Computed values

GGA-PBEsol gives ordered CdSe₀.₇₅S₀.₂₅ in #215 an excess enthalpy over a mechanical mixture of F4̄3m CdS and F4̄3m CdSe of 4.109 meV/atom and a maximum zone-centre vibrational frequency of the computational cell of 256.4 cm-1.

EAM (force field) predicts that intermetallic Fe₃Pt₅CoNi in #6 has an isotropic aggregate VS of 1.880 km s⁻¹ and a Debye characteristic temperature from elastic data of 270.1 K.

DFT-LDA predicts that a neutral vacancy on the Li sublattice in intermetallic LiPtIn₂ in #225 (32-site supercell, all Δμ = 0 relative to the elemental phases) (remark: doubtful: it includes the strain energy of another functional's geometry) has a defect formation energy of 0.68 eV.

PET-MAD-S 1.6 (machine-learned potential) predicts that the copper antimonide Cu₈Sb in #139 (remark: without LO-TO splitting) has a highest-frequency Γ mode without LO–TO splitting of 215 cm-1.

r²SCAN predicts that Sn incorporated on the P sublattice in enargite-type copper selenophosphate (1 of 4 replaced) has an energy of substitution of -0.84 eV.

GGA-PBEsol predicts that Sr incorporated on the Ba sublattice in barium zirconium iron oxide Ba₂ZrFeO₆ in #225 (1 of 6 replaced) has a lattice constant a of 7.956 Å, a mean distance between the dopant and its 12 nearest neighbours of 2.790 Å and a relative variation of the volume per atom of -0.919 %.

r2SCAN+SOC gives C₅Si₂TiW₂ in #160 an electronic density of states near the Fermi level (within about 0.4 eV) of 0.361 states/eV per atom.

SevenNet-l3i5 (machine-learned potential) predicts that a neutral Al-on-As antisite (next to 2 Al and 2 In) in InAl4P2As3 in I-4m2 (30-atom cell, from the pure elements) has a defect formation energy of 2.15 eV.

GGA-PBEsol predicts that the (110) surface plane of titanium ruthenium oxide TiRuO₃ in #11 (thickness t = 10.8 Å) has an E_vac − E_CBM of 4.45 eV.

PET-OMat-S (machine-learned potential) predicts that ordered InP₀.₆₂₅As₀.₂₅Sb₀.₁₂₅ in #38 has a formation energy per atom of -0.20 eV atom⁻¹.

HSE gives Br substituting for N in wurtzite AlN in P63mc (1 in 36) a calculated widest gap in the density of states around EF of 4.983 eV and a calculated HOMO-LUMO energy gap ΔEHL of 0.069 eV. When undoped AlN (wurtzite, P63mc) is measured, the band gap is 6.2 eV (298 K).

WC predicts that a (001)-oriented SSeSn surface in #216 (thickness t = 10.6 Å) (remark: doubtful: it includes the strain energy of another functional's geometry) has a surface formation energy of 0.33 J m-2.

vdW-DF-C09 gives Sn incorporated on the In sublattice (site 1 of 3) in indium aluminum antimonide In₅Al₂Sb₇ in #1 (1 of 10 replaced) a calculated HOMO-LUMO energy gap ΔEHL of 0.000 eV.

r²SCAN gives Mn substituting for Si (10-fold site) in Ta5Si3 in Fmmm (1 in 12) a lattice constant a of 9.257 Å, a lattice constant b of 9.258 Å, a cell parameter along the c axis of 11.87 Å, a mean distance between the dopant and its 10 nearest neighbours of 2.781 Å and a relative variation of the volume per atom of 0.652 %.

r²SCAN gives a (311)-oriented slab of intermetallic IrSn₂ (thickness ≈ 8 Å, Ga substituted for the outermost Sn) an electronic density of states near the Fermi level (within about 0.2 eV) of 0.533 states/eV per atom.

DD-RSH-CAM predicts that a neutral F interstitial in F₂O₆P₂Zr in #147 (simulation box of 33 atoms) has a calculated HOMO-LUMO energy gap ΔEHL of 1.582 eV and a highest spin magnetic moment among all atomic sites of 0.246 μ_B.

mBJ gives Cd substituting for Hf in monoclinic HfO2 in P21/c (25% Cd) a cell spin magnetic moment of 2 μ_B and a highest spin magnetic moment among all atomic sites of 0.698 μ_B.

HSE predicts that dipalladium silicide in #157 has an electronic density of states near the Fermi level (within about 0.4 eV) of 0.176 states/eV per atom.

HSE gives a (112̄0)-oriented intermetallic ZrNiCuAl surface in #187 (thickness t = 8.3 Å) a calculated bandgap of 0.00 eV.

AM05 gives neutral Ge on the Ni site in nickel hafnium germanide Ni₂HfGe₂ in #139 (simulation box of 25 atoms) an electronic density of states near the Fermi level (within about 0.4 eV) of 0.414 states/eV per atom.

PBEsol+DMFT gives intermetallic TaNbNi in #69 a largest lasting magnetic moment of any d shell in the paramagnetic regime of 0.123 μ_B and a largest equal-time local magnetic moment of any d shell of 1.747 μ_B.

r²SCAN predicts that a (112̄0)-oriented intermetallic TiNb₂Ru₃ surface in #164 (thickness t = 6.6 Å) has an electronic density of states near the Fermi level (within about 0.2 eV) of 0.692 states/eV per atom.

HSE gives a (112̄0)-oriented intermetallic Mg₂Pd₄AuBi surface in #166 (thickness t = 6.8 Å) a calculated bandgap of 0.00 eV.

HSE predicts that a (112̄0)-oriented rubidium bisulfide surface in #160 (thickness t = 12.9 Å) has an E_vac − E_CBM of 1.39 eV.

HSE gives a neutral vacancy on the O sublattice (site 1 of 3) in bismuth gallium oxide BiGaO₃ in #26 (simulation box of 30 atoms) a calculated widest gap in the density of states around EF of 2.024 eV and a calculated HOMO-LUMO energy gap ΔEHL of 2.024 eV.

HSE predicts that the (100) surface plane of strontium iron boride SrFeB in #129 (thickness t = 7.4 Å) has an electronic density of states near the Fermi level (within about 0.2 eV) of 0.348 states/eV per atom, a spin polarization ratio near the Fermi energy of 26.97 % and a highest spin magnetic moment among all atomic sites of 2.352 μ_B.

r²SCAN predicts that 1T-titanium(IV) telluride in #164 has an electronic density of states near the Fermi level (within about 0.4 eV) of 0.462 states/eV per atom.

PET-OMat-S (machine-learned potential) gives VW2Si6 in Immm a bulk modulus B0 of 199 GPa.

r²SCAN predicts that intermetallic Ti₂TaBi in #123 has a V/N of 18.8 Å3/atom.

DFT-LDA gives a (110)-oriented InSTe surface in #63 (thickness t = 11.3 Å) a surface formation energy of 0.60 J m-2.

GAM predicts that H incorporated on the O sublattice (3-fold site) in orthorhombic copper metagermanate (1 of 18 replaced) (remark: not the ground state; doubtful) has a calculated widest gap in the density of states around EF of 0.662 eV. Measurements on undoped CuGeO3 (Pmma) find an optical gap of 3.5 eV (roughly, at an unstated temperature, from the absorption edge).

AM05 predicts that C substituting for Ge in GeS2 in I-42d (1 in 10) (remark: doubtful: it includes the strain energy of another functional's geometry) has an energy of substitution of 2.70 eV.